| formula | space group | system | expt. | functional | remark | result |
|---|---|---|---|---|---|---|
| CuAlGeSe4 | I-4, No. 82 | (100)-plane biaxial strain: +1% | unstrained CuAlGeSe4 (tetragonal): band gap = 2.25 eV | GLLB-SC | - | computed electronic band gap 1.8 eV |
| NbMo3 | Pm-3n, No. 223 | - | - | AM05 | - | DOS within ~0.2 eV of E_F 0.757 states/eV per atom |
| tungsten ditelluride (WTe2) | - | sheet | - | DFT (r2SCAN) | - | E_vac − E_VBM 4.9 eV |
| Ge2N2O | Cmc21 | - | volume = 13.68 Å³/atom (diffraction) | PET-OMat-S (machine-learned potential) | - | average volume per atom 14 Å3/atom |
| HfSeTe | - | sheet, in-plane strain: +4.8%, biaxial | - | PET-OMAD-S (machine-learned potential) | - | lowest optical phonon frequency at Γ (imaginary shown as negative) 83.61 cm-1 |
| hafnium germanate (HfGeO4) | Cmmm, No. 65 | (010)-plane biaxial strain: -0.8% | unstrained HfGeO4 (I41/a): volume = 10.34 Å³/atom (diffraction) | DFT (PBEsol) | - | average volume per atom 11 Å3/atom |
| Ag3Zn3Sn2 | Pmm2 | - | - | PET-MAD-S 1.6 (machine-learned potential) | doubtful: it relaxed to a cell whose proportions differ from the given one's by over 8% | formation energy from the elements 0.1 eV per atom |
| FeNbSe4 | P-6m2, No. 187 | - | - | DFT (LDA) | - | total magnetic moment per atom 0.3 μ_B/atom |
| MgTiCo6C2 | P4/mmm, No. 123 | - | - | DFT (PBE) | doubtful | DOS within ~0.2 eV of E_F 0.451 states/eV per atom |
| Y3AlN4 | Cmmm | Imma order | - | WC | doubtful: it includes the strain energy of another functional's geometry | formation energy from the elements -1.8 eV per atom |
| alpha-quartz silica | - | - | - | BKS (force field) | - | energy relative to the P1 phase -220.4 meV per atom |
| AlInGa2O6 | P-3m1 | - | - | GW (G0W0@PBE) | - | computed electronic band gap 3.8 eV |